Simulation summary

## hexagonal TaNbW2S4Se4 (space group P-6m2), (0001) plane strained biaxially by -1.6%
PBE+D3(BJ) results
minimum optical phonon frequency ω_min at the Γ point (imaginary modes negative): 16.39 1/cm

## In4Al2As3Sb3 (space group P3m1), -0.8% uniaxial strain along [11-20]
DFT (PBEsol) results
ΔE vs. the undeformed cell: 0.270 meV per atom
applied uniaxial stress (σ > 0 for tension): -0.455 GPa

## L12 Fe3Ga (space group Pm-3m), (001) plane strained biaxially by +1.5%
r2SCAN meta-GGA results
near-Fermi-level density of states (DOS, window half-width ≈ 0.2 eV): 0.403 states/eV per atom
average band velocity magnitude at EF: 3.659 10⁵ m/s
spin polarization around the Fermi energy: -38.10 %
highest spin moment of any atom: 2.615 μ_B
ΔE vs. the undeformed cell: 1.134 meV per atom
average in-plane normal stress (+ tensile, − compressive): 0.943 GPa
lab value: unstrained Fe3Ga (Fm-3m): ordered moment = 2.5 μB (for Fe)

## monoclinic Mo4S7Se (space group Cm)
PBE+D3(BJ) results
ρ_calc: 5.410 g/cm³
mean nearest-neighbor separation: 2.408 angstrom
cell length a: 24.95 angstrom
b-axis lattice constant: 3.164 angstrom
unit-cell parameter c: 5.477 angstrom
conventional unit-cell parameter β: 102.7 °

## tetragonal CrNbO4 (space group I-4m2), (110) plane strained biaxially by +1%
DFT (PBEsol) results
volume per atom: 12 Å^3/atom

## LiNbO3-type ZnSnO3
DFT (PBE) results
volume per atom: 12 Å^3/atom

## hcp Al
PET-OMAD-S (machine-learned potential) results
modulus of rigidity (Hill average): 19.68 GPa
Young's modulus (Voigt–Reuss–Hill average): 54.47 GPa
c11: 120.0 GPa
c12: 61.09 GPa
c13: 52.99 GPa
c33: 127.9 GPa
lab value: Al (Fm-3m): shear modulus = 27 GPa (99.5% pure), Young's modulus = 70 GPa (bulk)

## monoclinic Pb6OSe5 (space group C2/m)
DFT-LDA results
heat of formation: -0.6 eV per atom

## alpha-Si3N4
DFT-LDA results
calculated lowest direct band-gap energy E_dir: 4.620 eV
lab value: optical gap = 5.6 eV (powder, diffuse reflectance edge)

## orthorhombic Mg2Zn3O5 (space group Imm2), +1% uniaxial deformation along [100]
MACE-MPA-0 (machine-learned potential) results
volume per atom: 12 Å^3/atom

## tetragonal Si2GeSn (space group P-4m2), (001) plane strained biaxially by +1.2%
PET-OMat-S (machine-learned potential) results
volume per atom: 25 Å^3/atom

## TlGaSeTe (space group Cm)
PET-OMat-S (machine-learned potential) results
volume per atom: 32 Å^3/atom

## GeSb2Te4, nanosheet
revTPSS results
heat of formation: -0.1 eV per atom

## tetragonal CsTlSn2Cl6 (space group P4/mmm)
DFT (PBEsol) results
ρ_calc: 3.980 g/cm³
mean nearest-neighbor separation: 2.947 angstrom
cell length a: 5.472 angstrom
unit-cell parameter c: 10.97 angstrom
average distance from the Tl site to its 12 nearest neighbors: 3.802 angstrom

## trigonal Ga2AlN2As (space group P3m1)
PET-OMat-S (machine-learned potential) results
c44: 55.20 GPa
Poisson's ratio νH in the Hill approximation: 0.273
Vickers hardness (empirical model): 8.547 GPa
longitudinal wave speed cL in a polycrystal: 6.033 km s⁻¹
vt (polycrystal): 3.369 km s⁻¹
Debye characteristic temperature from elastic data: 453.3 K

## rhombohedral Ba2LaSbO6 (space group R-3)
r2SCAN meta-GGA results
bulk modulus: 128 GPa

## Ca (space group Im-3m)
PET-OMat-S (machine-learned potential) results
volume per atom: 42 Å^3/atom
lab value: Ca (Fm-3m): volume = 43.93 Å³/atom (298 K, diffraction)

## AgGaCl2Br2 (space group C2/m)
rev-vdW-DF2 results
calculated band gap Eg: 1.1 eV

## cubic K2SeBr6 (space group Fm-3m), (001) plane strained biaxially by +0.5%
DFT (PBEsol) results
ρ_calc: 3.796 g/cm³
mean nearest-neighbor separation: 2.808 angstrom
minimum distance from Se to its nearest neighbors: 2.564 angstrom
longest Se–X distance (X = first-shell neighbor): 2.567 angstrom
lattice strain Δd/d0 of the (001) planes: -0.538 %

## tetragonal WNb3 (space group P4/mmm)
PET-OMat-S (machine-learned potential) results
minimum optical phonon frequency ω_min at the Γ point (imaginary modes negative): 134.3 1/cm

## rhombohedral GaAlP2 (space group R3m)
GFN1-xTB (tight binding) results
volume per atom: 22 Å^3/atom

## orthorhombic HfZrTi2Se8 (space group Amm2)
r2SCAN meta-GGA results
remark: doubtful: it includes the strain energy of another functional's geometry
heat of formation: -1.1 eV per atom

## Sn3Ge3N8 (space group R3)
PET-OMat-S (machine-learned potential) results
bulk modulus: 123 GPa

## tetragonal HfNb2N3 (space group I4/mmm), +1.5% (110) biaxial strain, out-of-plane dimension fixed
r2SCAN meta-GGA results
mean nearest-neighbor separation: 2.204 angstrom
minimum distance from N to its nearest neighbors: 2.188 angstrom
longest N–X distance (X = first-shell neighbor): 2.481 angstrom

## tetragonal MgCdSnO3 (space group P4mm)
rev-vdW-DF2 results
heat of formation: -1.5 eV per atom

## trigonal Sb4TeSe (space group P-3m1), +1.5% uniaxial deformation along [0001]
DFT (PBEsol) results
calculated band gap Eg: 0.0 eV

## orthorhombic TiNbGe2 (space group Cmmm), at 10 GPa
r2SCAN meta-GGA results
cell length a: 3.586 angstrom
b-axis lattice constant: 4.587 angstrom
unit-cell parameter c: 7.483 angstrom
ρ_calc: 7.718 g/cm³
mean nearest-neighbor separation: 2.570 angstrom
minimum distance from Ti to its nearest neighbors: 2.549 angstrom

## ZnAl2P2I2 (space group P1)
WC results
remark: doubtful: it includes the strain energy of another functional's geometry
E − E(C2 order, 50% unlike pairs): 9.507 meV per atom

## MgCdSTe (space group R3m), -1% biaxial strain in the (11-20) plane
DFT (PBE) results
lattice strain Δd/d0 of the (11-20) planes: 0.874 %

## trigonal Ga4Te3Se (space group P3m1), +3% uniaxial deformation along [0001]
vdW-DF-cx results
calculated band gap Eg: 0.6 eV

## orthorhombic AlH3 (space group Pnnm), -1% uniaxial deformation along [100]
DFT (PBEsol) results
ΔE vs. the undeformed cell: 0.255 meV per atom
applied uniaxial stress (σ > 0 for tension): -0.719 GPa

## monoclinic Co3NiC2 (space group Pm), (001) plane strained biaxially by -2.4%
RPBE results
volume per atom: 9 Å^3/atom